DFT results

compound & space group & system & theory & remark & highest zone-center phonon frequency [cm-1] & experiment \\
\hline
tetragonal In$_2$AlP$_2$Sb & I-4m2 & +1.5% (001) biaxial strain, out-of-plane dimension fixed & DFT (r2SCAN) & without LO-TO splitting & 366 & - \\
tetragonal Au$_2$PdIn & P4/mmm & under biaxial strain of -3% in the (001) plane & DFT-PBEsol & without LO-TO splitting & 170 & - \\
In4AlP5 & R3m & - & PET-OMAD-S (machine-learned potential) & without LO-TO splitting & 427 & - \\
hcp hafnium & P6$_3$/mmc & - & DFT (r2SCAN) & without LO-TO splitting & 90 & - \\
willemite-II silicon nitride & I-43d & under biaxial strain of +1% in the (001) plane & DFT-PBEsol & without LO-TO splitting & 911 & unstrained Si3N4 (P63/m): highest zone-centre phonon = 1047 cm⁻¹ (Raman) \\
MgSiO3 & C2/m & +1.5% uniaxial strain along [010] & DFT-PBE & without LO-TO splitting & 1002 & unstrained MgSiO3 (R-3): highest zone-centre phonon = 802 cm⁻¹ (powder, 293 K, Raman spectroscopy) \\
SnSeTe & - & atomically thin sheet, constrained to the MoSeTe lattice & DFT-PBEsol & without LO-TO splitting & 157 & - \\
KAsCO & R3m & - & DFT-PBEsol & without LO-TO splitting & 1744 & - \\
wurtzite aluminum phosphide & - & +2% (0001) biaxial strain, out-of-plane dimension fixed & DFT-PBE & without LO-TO splitting & 410 & - \\
trigonal LaLuO$_2$S & P3m1 & under biaxial strain of -1.5% in the (0001) plane & DFT-PBE & without LO-TO splitting & 669 & - \\
alpha-gallium nitride & - & +3% (0001) biaxial strain, out-of-plane dimension fixed & DFT-PBE & without LO-TO splitting & 619 & unstrained GaN (P63mc): highest zone-centre phonon = 692 cm⁻¹ (300 K, inelastic x-ray scattering) \\
trigonal Mg$_6$S$_5$Te & P3m1 & - & SevenNet-l3i5 (machine-learned potential) & without LO-TO splitting & 379 & - \\
LaTi2S4I & P4/mmm & - & DFT-PBE & without LO-TO splitting & 324 & - \\
tetragonal scandium tantalate & P-4m2 & - & DFT-PBEsol & without LO-TO splitting & 682 & - \\
cubic potassium hexachloroniobate(V) & F-43m & +2.4% (001) biaxial strain, out-of-plane dimension fixed & SevenNet-l3i5+D3(BJ) (machine-learned potential) & without LO-TO splitting & 354 & - \\
LiPdSn2 & Fm-3m & - & DFT (r2SCAN) & without LO-TO splitting & 264 & - \\